DFT results

Calculations on Au10NiPb3O12 (C2) with PBE+U yield a volume per atom of 15.7 Å3/atom. Calculations on Tl2Ga2Se3Te (P3m1) with PBE+D3(BJ) yield a ρ_calc of 6.651 g cm⁻³, an avg. NN distance rNN of 2.636 Å, an a-axis length of 4.028 Å, a unit cell dimension c of 16.22 Å and an average distance from the Tl site to its 4 nearest neighbors of 2.696 Å. With DFT-PBE, we obtain for Li7TaO6 (R3) a reciprocal of the direction-averaged inverse hole effective mass of 1.175 m_e. With PET-MAD-S 1.6 (machine-learned potential), we obtain for W4GaS8 (F-43m) a formation energy from the elements of -0.82 eV atom⁻¹. With DFT-PBEsol, we obtain for tantalum pentoxide (Ta2O5) (Pmm2) a maximum distance from Ta to its first-shell neighbors of 2.330 Å. In the lab, unstrained BaTiO3 (Amm2) shows a volume of 12.87 Å³/atom (diffraction). With rigid-ion Morse (force field), we obtain for barium titanate (BaTiO3) (Amm2) ((001) plane strained biaxially by +2.4%) (remark: doubtful) a volume per atom of 13.3 Å3/atom. Calculations on Sr3Ir2O7 (C2/m) with DFT-PBE (remark: doubtful: it includes the strain energy of another functional's geometry) yield a formation energy from the elements of -1.74 eV atom⁻¹. Calculations on Ge2Bi2Te5 (R3m) (-1% axial strain in the [1-100] direction) with DFT (LDA) (remark: doubtful: the gap is so narrow that the bands may be crossed or inverted) yield a computed band-gap energy of 0.09 eV. Calculations on GaAl2As2Sb (P3m1) with DFT-PBEsol yield a G_VRH of 34.78 GPa, a Young's modulus (Voigt–Reuss–Hill average) of 88.03 GPa, an elastic stiffness constant C11 of 113.3 GPa, an elastic stiffness constant C12 of 38.82 GPa, an elastic stiffness constant C13 of 32.92 GPa and an elastic stiffness constant C33 of 127.4 GPa. With PW91, we obtain for Bi2Se (P-3m1) ((10-10) plane strained biaxially by +2%) (remark: doubtful) a mean density of states in a window of roughly ±0.4 eV centred on EF of 0.463 states/eV per atom. Calculations on AuGaSSe (Cm) ((001) plane strained biaxially by -1%) with r²SCAN+D3(BJ) yield a ΔE vs. the undeformed cell of 1.681 meV/atom and a mean in-plane stress (negative in compression) of -1.158 GPa. Calculations on ordered Sc0.5In0.5N (Pmmn) with DFT-r2SCAN (remark: doubtful: it includes the strain energy of another functional's geometry) yield a formation energy from the elements of -1.05 eV atom⁻¹.